{"compound": "cubic IrSi", "space_group": "Pm-3m", "method": "WC", "volume [Å³ per atom]": 13.3, "experiment": "IrSi (Pnma): volume 13.99 Å³/atom (diffraction)"}
{"compound": "tetragonal HfZn", "space_group": "P4/nmm", "method": "r2SCAN meta-GGA", "volume [Å³ per atom]": 18.0}
{"compound": "hexagonal Zr4InSiC2", "space_group": "P-6m2", "method": "r2SCAN-L", "calculated band gap [eV]": 0.00}
{"compound": "orthorhombic C2N2", "space_group": "Pbca", "system": "at p = 2 GPa", "method": "DFT-LDA", "mean electron effective mass [electron masses]": 1.96}
{"compound": "Y5AgSe8", "space_group": "I-4", "system": "+3.38% shear strain between [001] and [100]", "method": "HSE12s", "calculated smallest direct gap [eV]": 2.569, "median energy of the optical transitions [eV]": 5.267}
{"compound": "orthorhombic NbWRuNi5", "space_group": "Pmm2", "system": "-1% (001) biaxial strain", "method": "PET-OMat-S (machine-learned potential)", "volume [Å³ per atom]": 12.5}
{"compound": "tetragonal PtPd6Au", "space_group": "P4/mmm", "method": "OFR2", "density of states within about 0.2 eV of the Fermi level [states/eV per atom]": 1.901}
{"compound": "orthorhombic ScCo2Ga", "space_group": "Cmcm", "method": "DFT (PBEsol)", "longitudinal speed of sound in a polycrystal [km/s]": 5.532, "transverse speed of sound in a polycrystal [km/s]": 2.848, "elastic Debye temperature [K]": 398.9}
{"compound": "rhombohedral GdNiIn4Ge2", "space_group": "R-3m", "method": "DFT (PBEsol)", "net magnetic moment [μB per atom]": 0.87}
{"compound": "trigonal ordered Cd0.5Zn0.5S", "space_group": "P3m1", "system": "+2% (0001) biaxial strain", "method": "Stillinger-Weber (force field)", "volume [Å³ per atom]": 22.7}
{"compound": "monoclinic ordered Sn1.5Si1.5N4", "space_group": "C2", "system": "uniaxial strain ε = +1.5% along [001]", "method": "GW (G₀W₀@r2SCAN)", "calculated smallest direct gap [eV]": 3.035}
{"compound": "tetragonal Ca2Sc2O5", "space_group": "P4/mmm", "method": "rigid-ion Morse (force field)", "remark": "without LO-TO splitting", "highest zone-center phonon frequency [cm⁻¹]": 885}